Relaxed structures from a DFT study of Si on La's site in LaAlO3 (R-3c)

They can include metastable forms and reference structures, such as a clean host or a free molecule. Learned potentials proposed many of the starting structures, and made any amorphous part.

A periodic cell (40 Al, 39 La, 120 O and 1 Si atoms, charge +1), relaxed in r2SCAN:
200
Lattice="-2.6844 -4.6495 13.1107 8.0532 7.7492 8.7405 -13.4219 1.5498 4.3702" pbc="T T T"
O 1.496 2.16 2.978
Si 0.504 0.809 3.232
O -0.904 1.74 3.286
O -2.848 -0.102 3.38
Al -2.686 1.433 4.39
Al -8.049 1.547 4.365
O 0.997 0.645 4.84
O -9.647 0.873 5.343
O -2.583 3.117 5.312
O -4.206 0.929 5.4
O 2.477 3.045 5.385
La -5.36 3.103 5.46
La -0.037 3.13 5.533
O -6.879 0.751 5.624
O -1.57 0.685 5.681
O -12.534 1.299 6.378
Al -0.08 -0.072 6.508
Al -5.364 -0.018 6.556
Al -2.677 4.641 6.556
Al 2.666 4.628 6.555
Al -10.712 0.017 6.69
O -3.893 -0.794 7.475
O 0.127 1.54 7.535
O -6.579 3.842 7.494
O 4.112 3.821 7.491
O -1.231 3.891 7.529
O -6.586 -0.885 7.736
La -7.98 1.538 7.664
La -2.718 1.501 7.657
O -3.901 3.742 7.688
O 2.743 6.162 7.677
La 5.341 6.209 7.681
O -1.198 -0.824 7.838
O -10.384 1.481 7.796
O -5.325 1.472 7.754
O 1.44 3.836 7.75
O -9.247 3.872 7.788
Al -2.693 -1.561 8.731
Al -10.582 3.073 8.744
Al -5.364 3.097 8.746
Al 0.001 3.097 8.732
O -4.159 -2.269 9.725
O -8.135 0.066 9.747
O -1.447 2.343 9.697
O -5.428 4.722 9.741
O 5.298 4.708 9.742
O 1.211 7.032 9.74
O 6.501 7.09 9.699
La -10.751 -0.028 9.841
La -5.379 -0.019 9.84
O -2.799 0.028 9.79
La 0.007 0.007 9.824
O -6.845 2.431 9.77
La -2.683 4.627 9.824
O -0.078 4.658 9.816
O -13.55 -0.113 9.947
O 1.221 2.291 9.939
La -7.995 4.683 9.864
La 2.7 4.671 9.853
O -1.486 -2.366 10.015
O -6.83 -2.281 10.015
O -4.139 2.362 10.001
O -1.454 6.948 9.956
O 3.873 6.945 9.96
O -9.569 2.364 10.091
Al -8.062 1.546 10.948
Al 2.676 1.545 10.943
Al -2.686 1.55 10.926
Al -0.014 6.197 10.931
Al 5.378 6.216 10.948
Al -5.352 6.208 10.977
O -1.23 0.755 11.847
O -11.922 0.868 11.79
O -3.918 5.363 11.849
O -6.59 0.747 11.855
O 1.423 5.42 11.893
La -8.064 -1.551 12.034
La -2.702 -1.508 11.96
La -5.378 3.102 12.037
La 0.002 3.117 12.011
La -2.671 7.717 11.984
La 2.684 7.727 12.018
O -10.71 -1.585 12.077
O -5.271 -1.603 12.102
O -9.255 0.675 12.136
O -3.911 0.72 12.147
O 1.451 0.679 12.096
O -7.974 3.041 12.128
O 2.675 3.039 12.089
La -10.719 3.13 12.106
O -2.575 3.061 12.083
O -6.604 5.348 12.096
O 4.095 5.28 12.062
O -1.258 5.396 12.142
O 0.029 7.729 12.066
O -5.213 7.693 12.296
Al -10.738 0.005 13.099
Al -5.386 0.003 13.128
Al -0.007 0.029 13.101
Al 2.673 4.639 13.114
Al -8.048 4.656 13.127
Al -2.715 4.685 13.122
Al -2.779 -4.561 13.158
O -2.833 -2.863 13.931
O -12.228 -0.661 14.083
O -6.863 -0.688 14.098
O -1.455 -0.61 14.143
O -5.475 1.615 14.142
O -0.07 1.648 14.092
O -4.128 3.934 14.122
O -9.508 3.959 14.148
La 5.399 6.147 14.138
O 2.638 6.248 14.127
O -2.927 6.383 14.136
La -10.728 -3.101 14.198
O -8.104 -3.071 14.173
La -5.387 -3.125 14.204
La 2.688 1.542 14.199
O -10.779 1.583 14.152
La -8.053 1.553 14.211
La -2.685 1.619 14.186
O 1.225 3.974 14.15
La 0.018 6.191 14.193
O 3.909 3.856 14.34
La -5.428 6.217 14.298
O -9.539 -0.803 14.363
O -6.813 3.926 14.371
O -1.469 3.969 14.382
O -4.213 -0.729 14.453
Al -2.701 -1.474 15.162
Al -13.416 -1.552 15.294
Al -8.039 -1.554 15.298
Al -5.373 3.111 15.305
Al -0.005 3.102 15.301
O -11.928 -2.279 16.239
O -6.469 -2.285 16.23
O 1.429 2.24 16.229
O -3.924 2.261 16.246
O -1.199 6.881 16.195
O -9.296 2.316 16.267
O -6.678 6.864 16.276
La -10.716 0.016 16.376
O -8.001 -0.037 16.435
La 0.01 0.025 16.39
La -5.423 0.069 16.418
O -1.258 2.181 16.43
La 2.682 4.636 16.386
O 5.448 4.609 16.437
La -8.062 4.65 16.409
La -2.703 4.652 16.431
O -9.229 -2.41 16.513
O -2.662 -0.198 16.517
O -13.378 -0.044 16.457
O -6.614 2.273 16.493
O 0.077 4.543 16.514
O -5.268 4.597 16.457
O -14.605 -2.475 16.598
O -3.848 6.856 16.556
Al -8.066 1.548 17.495
Al -2.692 1.524 17.49
Al 2.686 1.548 17.493
Al -5.372 6.224 17.492
Al 0.002 6.182 17.489
La -13.317 -1.529 18.467
O -10.805 -1.517 18.531
O -9.511 0.824 18.481
O 1.226 0.763 18.464
O -4.129 0.866 18.526
O -2.709 3.129 18.51
O 2.538 3.139 18.495
O -6.825 5.399 18.48
O -1.457 5.504 18.506
O -8.129 3.093 18.569
La -5.369 3.13 18.585
La -0.01 3.09 18.587
O -6.813 0.73 18.694
O -12.19 0.815 18.741
O -1.45 0.765 18.703
O -4.141 5.375 18.728
Al -10.71 0.009 19.685
Al -8.058 4.634 19.677
Al -2.688 4.641 19.674
Al 2.672 4.641 19.663
O 4.136 3.803 20.541
O -1.238 3.878 20.639
O -6.607 3.856 20.655
O -10.6 1.511 20.84
O -5.363 1.491 20.837
La -8.039 1.557 20.767
La -2.693 1.551 20.773
La -5.38 6.183 20.75
O -9.291 3.828 20.875
O -3.915 3.774 20.852
O 1.447 3.81 20.857
Al -5.372 3.09 21.868
Al -0.008 3.093 21.856
O -6.827 2.427 22.919
La -8.05 4.647 22.929
O -5.403 4.681 22.921
O -9.482 2.397 23.158

A periodic cell (40 Al, 40 La and 120 O atoms), relaxed in r2SCAN:
200
Lattice="-2.6844 -4.6495 13.1107 8.0532 7.7492 8.7405 -13.4219 1.5498 4.3702" pbc="T T T"
Al 0 0 0.001
O 1.466 2.365 3.155
O -2.708 -0.043 3.339
La 0 -0.005 3.282
O -1.218 2.198 3.341
Al -8.054 1.549 4.37
Al -2.686 1.55 4.371
O -9.519 0.895 5.397
O -4.15 0.901 5.403
O 1.217 0.895 5.397
O -2.664 3.144 5.4
O 2.703 3.14 5.405
La -5.369 3.101 5.458
La -0.001 3.102 5.461
O -6.835 0.745 5.593
O -1.468 0.732 5.585
Al -10.737 0.001 6.556
Al -5.37 0 6.556
Al -0.001 -0.001 6.556
Al -2.685 4.649 6.556
Al 2.683 4.65 6.556
O -9.272 -0.741 7.522
O -3.903 -0.743 7.519
O -6.588 3.904 7.518
O -1.218 3.914 7.523
O 4.151 3.921 7.528
La -2.685 1.547 7.648
O -6.588 -0.902 7.709
O -1.22 -0.895 7.715
O -10.75 1.505 7.711
La -8.054 1.548 7.654
O -5.38 1.5 7.718
O -0.017 1.508 7.707
O -3.904 3.748 7.71
O -9.271 3.753 7.714
O 1.466 3.752 7.714
O 2.661 6.16 7.704
La 5.369 6.199 7.653
Al -8.053 -1.55 8.741
Al -2.685 -1.549 8.741
Al -10.737 3.098 8.741
Al -5.369 3.099 8.741
Al -0.001 3.1 8.74
O -4.15 -2.203 9.768
O -13.405 0.04 9.777
La -10.737 0.002 9.831
O -8.031 0.045 9.771
La -5.368 0.002 9.833
O -2.676 0.048 9.766
La -0.001 0.002 9.828
O -1.467 2.448 9.769
O -6.835 2.451 9.772
La -8.052 4.652 9.833
O -5.355 4.699 9.763
La -2.685 4.652 9.828
O 0.014 4.694 9.77
La 2.683 4.651 9.829
O 5.394 4.691 9.774
O 1.218 7.098 9.769
O 6.586 7.101 9.77
O -1.466 -2.355 9.962
O -9.521 2.282 9.958
O -4.15 2.295 9.962
O 1.218 2.285 9.957
O -1.467 6.94 9.96
O 3.901 6.928 9.953
Al -5.369 -3.1 10.925
Al -2.685 1.55 10.926
Al 2.684 1.549 10.926
Al -8.054 1.55 10.927
Al -5.37 6.2 10.925
Al 0 6.2 10.926
Al 5.369 6.199 10.926
O -3.904 -3.84 11.892
O -11.955 0.818 11.896
O -6.587 0.819 11.899
O -1.219 0.805 11.888
O -3.904 5.456 11.889
O 1.466 5.459 11.891
La -8.053 -1.553 12.023
La -2.686 -1.551 12.024
La -10.736 3.099 12.02
La -5.368 3.097 12.022
La -0.003 3.1 12.016
La -2.684 7.747 12.022
La 2.682 7.747 12.021
O -10.766 -1.593 12.08
O -5.387 -1.593 12.079
O -9.272 0.647 12.08
O 1.466 0.647 12.08
O -3.904 0.652 12.082
O -8.079 3.057 12.08
O -2.695 3.053 12.084
O 2.665 3.053 12.084
O -6.587 5.296 12.079
O -1.219 5.303 12.082
O 4.15 5.297 12.08
O -5.384 7.7 12.087
O -0.01 7.703 12.083
Al -10.739 -0.001 13.111
Al -5.369 0 13.112
Al 0 -0.001 13.111
Al -8.053 4.65 13.111
Al -2.684 4.649 13.111
Al 2.683 4.65 13.11
O -8.033 -3.06 14.148
O -2.668 -3.054 14.139
O -6.836 -0.653 14.138
O -12.203 -0.648 14.143
O -1.467 -0.648 14.141
O -10.713 1.594 14.141
O -5.348 1.59 14.147
O 0.013 1.599 14.133
O -9.519 4.001 14.142
O -4.151 3.997 14.137
O 1.218 4.001 14.142
O -2.676 6.244 14.139
O 2.698 6.247 14.136
La -5.371 -3.097 14.203
La -8.052 1.55 14.2
La -2.687 1.553 14.203
La 2.683 1.551 14.201
La -5.37 6.201 14.203
La 0.002 6.204 14.203
La 5.367 6.198 14.198
O -9.52 -0.82 14.323
O -4.153 -0.817 14.328
O -6.836 3.828 14.323
O -1.466 3.842 14.331
O 3.903 3.84 14.329
O -4.152 8.489 14.331
Al -13.422 -1.551 15.296
Al -8.054 -1.55 15.296
Al -2.685 -1.55 15.296
Al -5.368 3.099 15.296
Al -0.001 3.1 15.296
O -11.957 -2.294 16.26
O -6.587 -2.282 16.267
O -9.271 2.364 16.264
O -3.902 2.371 16.27
O 1.465 2.358 16.261
O -6.587 7.019 16.268
O -14.641 -2.452 16.45
La -10.738 -0.006 16.389
O -8.072 -0.041 16.446
La -5.368 -0.002 16.39
O -2.708 -0.043 16.45
La 0.001 -0.002 16.392
O -1.219 2.198 16.449
La -8.056 4.645 16.387
O -5.391 4.609 16.444
La -2.682 4.65 16.393
La 2.683 4.646 16.392
O -9.273 -2.446 16.453
O -13.435 -0.05 16.459
O -6.587 2.203 16.454
O -0.018 4.602 16.455
O 5.357 4.604 16.453
O -3.902 6.853 16.454
Al -8.055 1.55 17.481
Al 2.684 1.55 17.481
Al -2.684 1.551 17.482
Al -5.369 6.199 17.48
O -10.731 -1.503 18.508
O -9.52 0.897 18.509
O -4.152 0.903 18.512
O 1.218 0.897 18.509
O -8.039 3.144 18.511
O -2.658 3.143 18.515
O 2.697 3.144 18.51
O -6.836 5.544 18.506
O -1.466 5.553 18.513
La -13.424 -1.551 18.574
La -5.37 3.102 18.571
La -0.001 3.103 18.573
O -12.204 0.744 18.702
O -6.836 0.736 18.697
O -1.468 0.73 18.694
O -4.152 5.378 18.693
O 1.217 5.387 18.699
Al -10.739 0 19.667
Al -8.053 4.649 19.666
Al -2.685 4.649 19.666
O -6.588 3.909 20.631
O -1.219 3.923 20.641
O -10.748 1.503 20.825
La -8.056 1.549 20.76
O -5.389 1.503 20.824
La -2.685 1.547 20.759
O -3.903 3.748 20.821
O -9.273 3.753 20.823
O 1.465 3.752 20.823
La -5.371 6.198 20.758
Al -5.371 3.1 21.85
Al -0.001 3.1 21.851
O -6.834 2.452 22.883
La -2.688 4.648 22.941
La -8.054 4.653 22.941
O -5.354 4.699 22.874
O -9.52 2.292 23.072

A periodic cell (16 Al, 15 La, 48 O and 1 Si atoms, charge -1), relaxed in r2SCAN:
80
Lattice="-5.3688 3.0997 8.7405 -5.3688 -3.0997 -8.7405 0 -6.1993 8.7405" pbc="T T T"
Al -5.37 -3.089 -8.701
Si -5.657 -3.516 -4.904
Al -2.71 -1.57 -4.401
O -6.631 -2.621 -3.606
O -5.121 -4.572 -3.395
O -3.942 -2.215 -3.134
Al -5.329 -3.081 -2.168
O -6.729 -3.959 -1.249
O -5.626 -1.502 -1.233
La -5.348 -6.223 -1.071
La -8.088 -1.532 -1.079
La -2.647 -1.527 -1.104
O -4.061 -3.739 -0.964
O -4.066 -0.986 0.933
O -9.349 -0.89 0.944
O -5.24 -7.681 0.988
O -6.679 -5.493 0.954
O -1.425 -0.745 0.983
O -3.995 -5.368 1.133
O -7.87 -3.109 1.076
La -5.38 -3.111 1.109
O -6.701 -0.714 1.107
O -2.46 -3.156 1.219
Al -5.371 -6.247 2.178
Al -8.079 -1.526 2.188
Al -2.687 -1.491 2.151
O -2.95 0.12 3.097
O -6.816 -6.879 3.185
O -5.481 -4.607 3.204
O -9.335 -2.504 3.197
La -5.406 0.029 3.232
O -4 -6.804 3.35
La -8.023 -4.653 3.252
La -2.723 -4.689 3.252
O -3.974 -2.363 3.261
O -6.677 -2.238 3.326
O -8.007 0.008 3.254
O -1.278 -1.923 3.46
Al -10.697 -3.136 4.352
Al -5.363 -3.112 4.355
La -5.344 -6.239 5.393
O -9.407 -4.04 5.355
O -4.027 -3.992 5.367
La -7.988 -1.514 5.404
O -6.652 0.704 5.368
O -2.499 -6.192 5.461
O -6.713 -3.842 5.477
O -1.338 -3.72 5.495
O -5.265 -1.595 5.514
La -2.784 -1.589 5.502
O -3.953 0.775 5.502
O -7.831 -6.31 5.551
Al -8.043 -4.657 6.55
Al -2.687 -4.647 6.538
Al -5.364 0.007 6.552
O -8.226 -3.031 7.539
O -9.389 -5.482 7.584
O -4.039 -5.519 7.558
O -2.878 -3.081 7.607
O -6.743 -0.791 7.589
O -5.472 1.59 7.579
O -1.335 -5.296 7.675
La -5.398 -3.129 7.665
O -4.053 -0.678 7.738
O -6.721 -5.247 7.773
Al -5.376 -6.2 8.712
Al -8.043 -1.552 8.735
Al -2.685 -1.549 8.727
O -6.687 -2.488 9.677
La -2.608 -4.657 9.829
La -5.341 0.062 9.833
La -8.13 -4.704 9.892
O -5.135 -4.69 9.88
O -4.006 -2.237 9.909
Al -5.374 -3.085 10.909
O -6.728 -3.909 11.933
O -5.63 -1.447 11.92
O -4.091 -3.681 12.177
Al -2.687 -4.648 13.038
La -5.38 -3.123 14.218

A periodic cell (40 Al, 39 La, 120 O and 1 Si atoms, charge -1), relaxed in r2SCAN:
200
Lattice="-2.6844 -4.6495 13.1107 8.0532 7.7492 8.7405 -13.4219 1.5498 4.3702" pbc="T T T"
Al 0.009 0.01 0.039
O -2.945 0.086 3.155
La -5.379 0.019 3.253
O 1.429 2.519 3.32
Si -0.29 -0.405 3.854
Al -2.672 1.552 4.311
Al -8.052 1.557 4.365
O -1.285 0.464 5.183
O -6.714 0.656 5.4
La 0.037 3.065 5.395
O -4.002 0.838 5.495
O -9.396 0.869 5.48
O -2.462 3.004 5.547
O -7.856 3.092 5.477
La -5.358 3.094 5.46
O 2.894 3.107 5.481
O 1.39 0.937 5.611
Al -2.662 4.635 6.549
Al 2.695 4.654 6.548
Al -10.75 0.024 6.566
Al -5.365 0.005 6.555
Al 0.048 0.018 6.583
O -1.298 -0.905 7.541
O -6.652 -0.875 7.628
La -8.074 1.562 7.635
O -5.501 1.572 7.616
O -0.248 1.565 7.581
O 1.411 3.737 7.62
O -9.33 3.79 7.63
O -3.97 3.78 7.631
La 5.399 6.216 7.643
O -9.321 -0.676 7.666
O -3.983 -0.648 7.691
O -10.687 1.551 7.651
La -2.721 1.568 7.672
O -6.655 4.017 7.694
O -1.28 4.049 7.701
O 4.104 4.045 7.71
Al -8.038 -1.548 8.735
Al -2.676 -1.547 8.733
Al -10.75 3.083 8.73
Al -5.363 3.107 8.742
Al 0.002 3.1 8.72
O -13.18 0.09 9.707
O 6.597 7.042 9.715
O -1.357 -2.446 9.756
La -10.669 0.044 9.773
O -7.882 -0.007 9.848
La -5.364 0.005 9.834
O -2.484 0.004 9.813
La 0.01 -0.009 9.85
O -9.392 2.226 9.808
O -4.05 2.196 9.775
O 1.286 2.156 9.767
La -8.052 4.642 9.826
O 0.201 4.635 9.842
La 2.694 4.649 9.823
La -2.675 4.656 9.834
O -1.393 6.82 9.789
O 3.947 6.771 9.771
O 1.284 7.107 9.831
O -4.064 -2.193 9.853
O -6.725 2.433 9.864
O -1.381 2.458 9.856
O -5.192 4.642 9.855
Al -5.356 -3.095 10.925
Al -8.032 1.561 10.928
Al -2.675 1.556 10.92
Al -5.354 6.207 10.923
Al 0.012 6.198 10.914
Al 5.378 6.252 10.908
O -3.966 -3.742 12.015
La -13.406 -1.563 12.043
La -8.035 -1.55 12.023
La -2.677 -1.556 12.028
O -10.91 -1.538 12
O -5.536 -1.532 11.995
O -0.163 -1.526 11.982
O -9.351 0.671 11.978
O -3.983 0.671 11.958
O 1.397 0.66 11.986
O -1.288 0.917 12.05
La -10.697 3.107 12.011
O -8.199 3.129 12.004
La -5.361 3.117 12.032
O -2.85 3.116 12.002
La 0.001 3.1 12.013
O 2.519 3.118 11.981
O -6.634 5.327 12.026
O -1.261 5.29 11.993
O 4.126 5.319 12.034
O -3.948 5.577 12.038
O 1.425 5.575 12.029
O -5.499 7.771 11.974
La -2.677 7.771 12.021
O -0.154 7.757 11.992
O -12.057 0.887 12.079
O -6.665 0.913 12.068
Al -10.724 -0.003 13.103
Al -5.353 0.006 13.104
Al 0.01 -0.012 13.112
Al 2.681 4.648 13.099
Al -8.023 4.662 13.13
Al -2.675 4.657 13.108
O -2.533 -3.025 14.1
O -9.413 -0.924 14.13
O -4.039 -0.863 14.126
O -3.988 8.391 14.075
La -10.722 -3.098 14.195
O -7.839 -3.122 14.234
La -5.269 -3.112 14.222
O -12.097 -0.668 14.243
O -6.732 -0.655 14.241
O -1.367 -0.65 14.227
O -10.546 1.531 14.218
La -8.038 1.54 14.207
La -2.672 1.523 14.204
O 0.181 1.542 14.206
La 2.689 1.54 14.206
O -5.176 1.554 14.214
O -6.765 3.704 14.162
O -1.396 3.733 14.175
O 3.975 3.727 14.171
O -9.44 3.999 14.225
O -4.088 4.031 14.221
O 1.285 3.992 14.195
O -2.487 6.193 14.198
La 0.003 6.222 14.199
O 2.829 6.174 14.232
La -5.32 6.282 14.201
O -7.82 6.162 14.321
La 5.275 6.16 14.251
Al -2.679 -1.586 15.3
Al -13.411 -1.547 15.306
Al -8.041 -1.545 15.293
Al -10.736 3.093 15.284
Al -5.366 3.123 15.288
Al 0.015 3.099 15.285
O -14.719 -2.427 16.329
O -9.37 -2.425 16.336
O -4.081 -2.256 16.341
O -8.249 0.033 16.349
O -2.826 0.053 16.34
O -5.603 4.714 16.35
O -3.923 6.765 16.345
O -12.042 -2.195 16.439
La -10.75 -0.015 16.402
La -5.338 -0.012 16.368
La 0.009 -0.006 16.382
O -6.651 2.22 16.369
O -1.264 2.22 16.376
O -9.341 2.479 16.433
O -3.97 2.508 16.429
O 1.424 2.466 16.396
La -8.078 4.625 16.38
La 2.67 4.647 16.4
La -2.64 4.654 16.364
O -0.128 4.655 16.37
O 5.19 4.657 16.372
O -6.716 -2.148 16.496
O -6.609 7.368 16.544
Al -8.039 1.542 17.474
Al -2.669 1.555 17.472
Al 2.7 1.55 17.473
Al -5.327 6.168 17.477
O -12.109 0.637 18.522
O -6.741 0.598 18.511
O -1.398 0.621 18.533
O 1.303 5.294 18.536
La -13.498 -1.602 18.648
O -9.424 0.898 18.6
O -4.075 0.879 18.567
O 1.291 0.91 18.578
O -7.85 3.089 18.589
La -5.351 3.079 18.57
O -2.505 3.087 18.595
La 0.014 3.096 18.572
O 2.863 3.099 18.565
O -4.092 5.288 18.556
O -1.39 5.547 18.584
O -6.755 5.601 18.589
Al -10.733 0.001 19.661
Al -8.038 4.647 19.667
Al -2.671 4.66 19.663
La -2.675 1.546 20.749
O -10.887 1.571 20.733
O -5.533 1.577 20.707
O -0.187 1.567 20.721
O -9.313 3.743 20.737
O 1.406 3.746 20.726
O -3.951 3.751 20.74
La -8.047 1.545 20.761
O -6.629 4.038 20.775
O -1.267 4.038 20.792
Al -5.356 3.098 21.839
Al 0.018 3.101 21.844
O -9.444 2.184 22.913
O -6.76 2.446 22.931
O -5.182 4.647 22.939
La -8.041 4.657 22.966

A periodic cell (16 Al, 15 La, 48 O and 1 Si atoms, charge -1), relaxed in r2SCAN with forces of up to 0.25 eV/Å left:
80
Lattice="-5.3688 3.0997 8.7405 -5.3688 -3.0997 -8.7405 0 -6.1993 8.7405" pbc="T T T"
Al -5.367 -3.094 -8.7
Si -4.871 -3.625 -5.238
O -5.112 -4.426 -3.576
O -6.73 -2.229 -3.21
O -3.973 -2.075 -3.068
Al -5.36 -3.032 -2.215
O -6.722 -4.03 -1.292
O -4.066 -3.898 -1.105
La -8.062 -1.541 -1.137
La -2.672 -1.485 -1.068
La -5.361 -6.202 -1.045
O -5.531 -1.622 -0.938
Al -8.044 -4.651 -0.016
O -9.253 -0.77 0.911
O -5.245 -7.648 0.963
O -6.649 -5.41 1.004
O -2.611 -3.07 1.017
O -7.87 -3.045 1.022
O -3.966 -0.743 1.018
La -5.333 -3.111 1.086
O -1.35 -0.782 1.06
O -3.99 -5.33 1.178
O -6.652 -0.608 1.32
Al -8.032 -1.554 2.133
Al -5.367 -6.235 2.202
Al -2.641 -1.522 2.188
O -4.132 -2.361 3.12
O -9.592 -2.259 3.074
O -6.832 -6.891 3.166
La -2.707 -4.649 3.25
O -4.005 -6.812 3.349
La -8.03 -4.678 3.256
O -5.505 -4.638 3.303
La -5.312 0.025 3.284
O -2.856 -0.028 3.324
O -1.498 -2.453 3.361
O -6.849 -2.306 3.397
O -8.439 -0.113 3.447
Al -7.999 -7.753 4.344
Al -2.721 -7.71 4.385
Al -5.358 -3.09 4.364
Al -0.031 -3.131 4.351
O -9.292 -3.77 5.343
O -3.911 -3.844 5.347
La -5.385 -6.234 5.381
O -7.967 -6.113 5.398
O -2.437 -6.102 5.375
O -5.226 -1.509 5.412
La -2.649 -1.505 5.406
O -6.685 0.727 5.362
La -7.956 -1.572 5.539
O -3.99 0.867 5.544
O -6.604 -3.796 5.622
O -1.224 -3.687 5.66
Al -2.671 -4.627 6.548
Al -5.349 0.009 6.539
Al -8.044 -4.634 6.553
O -4.117 -5.532 7.44
O -9.481 -5.453 7.486
O -6.726 -0.851 7.551
O -5.48 1.536 7.639
O -6.797 -5.446 7.744
O -1.407 -5.4 7.721
O -2.853 -3.159 7.731
O -8.153 -3.135 7.705
La -5.322 -3.118 7.679
O -4.053 -0.74 7.709
Al -5.366 -6.182 8.747
Al -8.052 -1.549 8.736
O -5.179 -4.57 9.728
La -8.112 -4.652 9.832
O -6.662 -2.312 9.786
La -5.419 0.05 9.768
La -2.586 -4.694 9.892
O -3.976 -2.175 9.973
Al -5.359 -3.103 10.91
O -6.774 -4.062 11.843
O -4.09 -3.874 12.075
O -5.494 -1.619 12.11
La -5.337 -3.113 14.21

A periodic cell (40 Al, 39 La, 120 O and 1 Si atoms, charge -1), relaxed in r2SCAN:
200
Lattice="-2.6844 -4.6495 13.1107 8.0532 7.7492 8.7405 -13.4219 1.5498 4.3702" pbc="T T T"
Al -0.012 -0.002 0.036
La -5.37 0.009 3.279
O -2.91 -0.023 3.311
O 1.4 2.5 3.315
Al -2.652 1.538 4.359
Al -8.071 1.56 4.39
La -2.668 -1.493 5.405
O -6.738 0.688 5.417
La -0.042 3.054 5.396
O -2.58 3.155 5.432
O 2.898 3.152 5.404
O -4.066 0.908 5.531
La -5.343 3.098 5.453
O -1.436 0.784 5.564
O -9.401 0.957 5.643
O 1.337 1.031 5.651
Al -5.373 0.002 6.548
Al -0.007 0.051 6.537
Al 2.67 4.647 6.552
O -1.302 -0.988 7.493
O -9.408 3.634 7.543
O -6.726 -0.894 7.562
La -2.696 1.562 7.631
O 1.341 3.715 7.552
O -4.03 3.76 7.586
O -9.457 -0.697 7.742
O -4.019 -0.687 7.689
O -5.548 1.531 7.682
La -8.021 1.557 7.665
O 4.022 3.947 7.685
O -6.718 3.966 7.704
O -1.339 3.951 7.682
O 2.487 6.159 7.704
La 5.361 6.216 7.668
O -11.134 1.433 7.817
O -0.185 1.483 7.772
Si -12.916 1 7.904
Al -2.681 -1.552 8.718
Al -5.377 3.107 8.747
Al -0.009 3.101 8.742
Al -10.789 3.116 8.765
O -13.16 0.193 9.571
O -1.343 -2.4 9.766
O -7.89 0.021 9.803
La -5.36 -0.002 9.837
O -2.483 0.043 9.751
La 0.002 0 9.836
O -9.431 2.218 9.787
O -4.061 2.241 9.801
O 1.313 2.256 9.819
La -8.063 4.661 9.838
O -5.203 4.672 9.81
La -2.692 4.654 9.832
O 0.172 4.692 9.783
La 2.691 4.666 9.837
O -1.348 6.903 9.768
O 3.995 6.897 9.788
O 6.628 7.014 9.772
O -4.035 -2.169 9.919
La -10.643 -0.038 9.925
O -6.741 2.462 9.909
O -1.375 2.502 9.93
O 1.323 7.123 9.946
Al -5.372 -3.1 10.928
Al 2.67 1.547 10.931
Al -8.051 1.552 10.935
Al -2.69 1.556 10.918
Al -5.378 6.2 10.919
Al -0.017 6.204 10.93
Al 5.391 6.214 10.935
O -4.013 0.627 11.918
O 1.351 0.63 11.948
O -6.712 5.299 11.941
O -1.358 5.289 11.926
O 3.979 5.314 11.914
O -4.03 -3.797 12.043
La -2.704 -1.562 12.026
O -9.369 0.631 11.962
O -12.074 0.803 12.016
O -1.326 0.872 12.046
La -10.756 3.118 12.034
La -5.377 3.105 12.025
La -0.012 3.103 12.014
O -5.536 7.728 12.015
La -2.721 7.757 11.995
La -13.421 -1.571 12.069
O -10.895 -1.591 12.075
La -8.024 -1.576 12.059
O -5.554 -1.578 12.057
O -0.188 -1.574 12.055
O -6.692 0.864 12.057
O -8.231 3.071 12.056
O -2.888 3.072 12.064
O 2.508 3.068 12.07
O -4.03 5.519 12.078
O 1.313 5.502 12.083
O -0.225 7.722 12.084
Al -10.74 -0.006 13.128
Al -5.372 -0.004 13.113
Al -0.011 -0.003 13.112
Al -8.072 4.647 13.108
Al -2.703 4.65 13.115
Al 2.681 4.657 13.111
O -3.955 8.433 14.043
O -2.553 -3.014 14.08
O -5.198 1.595 14.145
O -1.356 3.788 14.149
O 4.035 3.809 14.145
La -10.729 -3.105 14.215
O -7.875 -3.062 14.153
O -9.411 -0.849 14.175
O -4.042 -0.827 14.153
La -8.058 1.55 14.214
La -2.692 1.524 14.202
O -10.596 1.579 14.154
O 0.173 1.576 14.17
La 2.678 1.553 14.201
O -6.732 3.806 14.166
O -7.937 6.205 14.16
O -2.497 6.21 14.202
La 0.015 6.195 14.194
O 2.85 6.224 14.174
La -5.432 6.253 14.172
La -5.272 -3.157 14.284
O -12.091 -0.65 14.297
O -6.739 -0.616 14.289
O -1.371 -0.631 14.266
O -9.424 3.996 14.283
O -4.047 4.031 14.298
O 1.335 4.009 14.292
Al -8.055 -1.554 15.3
Al -2.698 -1.59 15.314
Al -13.435 -1.546 15.31
Al -5.374 3.104 15.292
Al -0.003 3.103 15.293
Al -2.673 7.737 15.255
O -4.17 6.999 16.243
O -9.415 -2.469 16.29
O -14.784 -2.444 16.274
O -4.104 -2.294 16.328
O -6.71 2.194 16.296
O -1.342 2.224 16.313
O -6.737 -2.255 16.44
La -10.751 -0.01 16.411
O -8.242 -0.032 16.446
La -5.365 -0.028 16.382
O -2.841 0.006 16.409
La -0.035 0.006 16.386
O -9.399 2.391 16.426
O -4.017 2.407 16.422
O 1.346 2.424 16.434
La -2.684 4.617 16.376
O -0.193 4.64 16.414
O 5.16 4.603 16.45
La -8.082 4.664 16.367
La 2.688 4.654 16.388
O -12.101 -2.247 16.465
O -5.513 4.605 16.455
O -6.825 6.886 16.452
Al 2.667 1.548 17.478
Al -8.06 1.561 17.48
Al -2.694 1.55 17.479
Al -5.414 6.159 17.472
Al -0.003 6.194 17.486
O -10.527 -1.508 18.524
O -12.114 0.67 18.537
O -6.743 0.727 18.548
O -1.369 0.705 18.537
O -2.535 3.143 18.525
O 2.866 3.132 18.52
O -7.864 3.164 18.514
O 1.346 5.343 18.51
O -3.995 5.433 18.491
La -13.512 -1.544 18.589
O -4.055 0.921 18.647
La -5.375 3.084 18.564
La -0.001 3.098 18.574
O -9.425 0.946 18.671
O 1.313 0.937 18.662
O -1.319 5.534 18.69
O -6.664 5.615 18.736
Al -10.759 -0.015 19.666
Al -5.382 0.007 19.666
Al -2.685 4.646 19.67
Al -8.055 4.665 19.671
O -9.407 3.716 20.647
O 1.323 3.737 20.649
O -4.05 3.76 20.643
O -10.962 1.497 20.811
O -5.54 1.527 20.792
La -2.692 1.536 20.755
La -8.066 1.553 20.756
O -6.724 3.948 20.816
O -1.358 3.93 20.819
Al -5.378 3.097 21.842
Al -0.004 3.1 21.861
O -9.417 2.231 22.881
O -5.193 4.675 22.907
O -6.719 2.445 23.016
La -8.068 4.649 22.962
